First-principles data

Formula; Symmetry; System; Functional; Remark; Result; experimental value
Sr2ZrMnO6; Fm-3m, No. 225; point defect La_Sr, sublattice concentration 1/8; HSE06; not the ground state; "calculated maximum gap around the Fermi energy 2.769 eV; calculated energy gap between occupied and unoccupied states 0.000 eV; net spin magnetic moment per cell 13 μ_B; maximum local spin moment 3.147 μ_B"; -
ZrTi2SiO8; Cmmm, No. 65; neutral point defect V_Si, periodic cell with 48 atoms; HSE06; doubtful: the moment doesn't fit the electron count, so bands are partly filled on this k-mesh; "calculated maximum gap around the Fermi energy 2.379 eV; calculated energy gap between occupied and unoccupied states 0.000 eV; net spin magnetic moment per cell 2.246 μ_B; maximum local spin moment 0.503 μ_B"; -
BaCa2MgSi2O8; P-3, No. 147; point defect S_O (4-fold site), 12.5% S doping; r2SCAN; -; "calculated maximum gap around the Fermi energy 5.056 eV; calculated energy gap between occupied and unoccupied states 5.056 eV"; -
monoclinic Ag2CO3; -; -; LMBJ; -; "calculated maximum gap around the Fermi energy 1.971 eV; calculated energy gap between occupied and unoccupied states 1.971 eV"; band gap 2.5 eV (monoclinic)
pyrochlore Gd2Ti2O7; -; point defect Sc_Ti, sublattice concentration 1/8; M05-2X; doubtful: the k-mesh, or the interpolation on it, may be too coarse; "calculated maximum gap around the Fermi energy 6.442 eV; calculated energy gap between occupied and unoccupied states 0.000 eV"; undoped Gd2Ti2O7 (cubic pyrochlore, Fd-3m): band gap 3.5 eV
Al6BP7; R3m, No. 160; -; r2SCAN+rVV10; -; "calculated maximum gap around the Fermi energy 1.294 eV; calculated energy gap between occupied and unoccupied states 1.294 eV"; -
LuCuO2; P63/mmc, No. 194; point defect Hf_Lu, sublattice concentration 1/8; r2SCAN+D3(BJ)-ATM; -; "calculated maximum gap around the Fermi energy 1.917 eV; calculated energy gap between occupied and unoccupied states 0.000 eV"; -
GeBi4Te7; P-3m1, No. 164; point defect Sb_Bi (site 2 of 2), sublattice concentration 1/12; HSE06; -; "calculated maximum gap around the Fermi energy 0.866 eV; calculated energy gap between occupied and unoccupied states 0.866 eV"; undoped GeBi4Te7 (P-3m1): band gap 0.21 eV (electrical resistivity)
ZrGe2Si3N8; Cc, No. 9; -; evGW0@PBEsol; -; "calculated maximum gap around the Fermi energy 4.704 eV; calculated energy gap between occupied and unoccupied states 4.704 eV"; -
ZrCuSiAs-type LaZnAsO; P4/nmm; Hg substituting for Zn, 1 in 8; r2SCAN; -; "calculated maximum gap around the Fermi energy 0.772 eV; calculated energy gap between occupied and unoccupied states 0.772 eV"; "undoped LaZnAsO (P4/nmm): optical gap 1.5 eV (direct allowed; weak absorption tail below 3 eV, assigned with bulk data and calculations, optical absorption)"
Ruddlesden-Popper Ba2SnO4; -; point defect Na_Ba, sublattice concentration 1/10; HSE06; -; "calculated maximum gap around the Fermi energy 4.057 eV; calculated energy gap between occupied and unoccupied states 0.000 eV; net spin magnetic moment per cell 1 μ_B; maximum local spin moment 0.127 μ_B"; -
BaSr2Sc2O6; I4/mmm; Bi substituting for Sr, 1 in 6; PBEsol; doubtful; calculated maximum gap around the Fermi energy 1.919 eV; -
ordered Ge0.125Si0.875; Pmn21, No. 31; -; r2SCANh; -; "calculated maximum gap around the Fermi energy 1.188 eV; calculated energy gap between occupied and unoccupied states 1.188 eV"; -
Bi2Si3O9; P63/m; Ta substituting for Bi, 1 in 4; RS-DDH; -; "calculated maximum gap around the Fermi energy 4.199 eV; calculated energy gap between occupied and unoccupied states 4.199 eV"; -
BeAg2GeSe4; I-4, No. 82; point defect As_Se, sublattice concentration 1/16; HSE06; -; "calculated maximum gap around the Fermi energy 0.756 eV; calculated energy gap between occupied and unoccupied states 0.727 eV; net spin magnetic moment per cell 1 μ_B; maximum local spin moment 0.267 μ_B"; -
CuAsO4; I-4; Zn substituting for Cu, 1 in 4; r2SCAN+D3(BJ)-ATM; -; "calculated maximum gap around the Fermi energy 2.824 eV; calculated energy gap between occupied and unoccupied states 0.000 eV"; -
Sr3Al2As4; C2/c, No. 15; -; HSEsol; -; "calculated maximum gap around the Fermi energy 1.753 eV; calculated energy gap between occupied and unoccupied states 1.753 eV"; -
ordered AlAs0.75Sb0.25; I212121, No. 24; neutral point defect H_i, periodic cell with 32 atoms; HSE06; doubtful; calculated maximum gap around the Fermi energy 0.995 eV; -
K4RhO5; I4, No. 79; -; r2SCAN; -; "calculated maximum gap around the Fermi energy 1.016 eV; calculated energy gap between occupied and unoccupied states 1.016 eV"; -
InAl2NP2; Imm2, No. 44; -; rVV10; -; "calculated maximum gap around the Fermi energy 0.891 eV; calculated energy gap between occupied and unoccupied states 0.891 eV"; -
Cd5HgSe5Te; Cm, No. 8; point defect In_Cd (site 5 of 5), sublattice concentration 1/15; HLE17; -; "calculated maximum gap around the Fermi energy 0.663 eV; calculated energy gap between occupied and unoccupied states 0.000 eV"; -
ordered Al2Zr0.5Ti0.5O5; Amm2, No. 38; neutral point defect V_O (next to 2 Al and 2 Ti), periodic cell with 48 atoms; HSE06; -; "calculated maximum gap around the Fermi energy 2.874 eV; calculated energy gap between occupied and unoccupied states 2.423 eV"; -
TiS3; -; neutral point defect S_Ti in a sheet, periodic cell with 32 atoms; HSE12s; doubtful; calculated maximum gap around the Fermi energy 0.436 eV; -
Lu2O2S; P-3m1, No. 164; -; HSE06; -; "calculated maximum gap around the Fermi energy 4.146 eV; calculated energy gap between occupied and unoccupied states 4.146 eV"; optical gap 4.48 eV (at an unstated temperature, by diffuse reflectance, on a powder)